Simulation summary

ordered CaAl1.5Ga2.5 (P2, monoclinic) | r²SCAN | theoretical energy gap 0.0 eV
NbSn2TiSe8 (P3m1, trigonal), on the lattice of TiSn2NbS8 | HSE06+D3(BJ) | theoretical energy gap 0.0 eV
PdNiSr2Te4 (C2/m, monoclinic) | r²SCAN | theoretical energy gap 0.0 eV
MgNb2O5 (Cmcm) | PBEsol+DMFT | theoretical energy gap 0.0 eV
CTe2 (carbon ditelluride) (Cmce, orthorhombic), at 3 GPa | HSE06+D3(BJ) | theoretical energy gap 0.0 eV
TiMo2TaS8 (P-6m2) | vdW-DF3-opt1 | theoretical energy gap 0.0 eV
FeMn3Ge2F12 (C2, monoclinic), on the lattice of Mn3FeSn2F12 | HSE | theoretical energy gap 4.0 eV
LaScO3 (lanthanum scandate) (Imma, orthorhombic), on the lattice of LaYO3 | B1WC | theoretical energy gap 5.0 eV; vs measured: unstrained LaScO3 (Pnma): band gap = 6.0 eV (onset of optical conductivity)
MnBr3 (manganese tribromide) (R-3, rhombohedral), spins alternating (10-10) planes | HSE | theoretical energy gap 1.4 eV
Mo5Nb2 (I4/mmm, tetragonal), +1.6% uniaxial strain along [110] | HSE | theoretical energy gap 0.0 eV
SnPdCu4 (C2, monoclinic) | LDA | theoretical energy gap 0.0 eV
chalcopyrite cadmium germanium phosphide, +1.5% biaxial strain in the (001) plane | M06-SX | theoretical energy gap 1.7 eV; vs measured: unstrained CdGeP2 (I-42d): band gap = 1.8 eV
ZrHfCN (P4mm, tetragonal) | HSE | theoretical energy gap 0.0 eV
Mg5PdIn2 (I4/mmm), +0.5% biaxial strain in the (001) plane | r²SCAN | theoretical energy gap 0.0 eV
TiZrHf2Se8 (P2, monoclinic), +1.6% biaxial strain in the (100) plane, other dimensions held | rev-vdW-DF2 (remark: doubtful: the gap is so narrow that the bands may be crossed or inverted) | theoretical energy gap 0.1 eV
Ru2VO6 (Cmmm) | GGA-PBEsol | theoretical energy gap 0.0 eV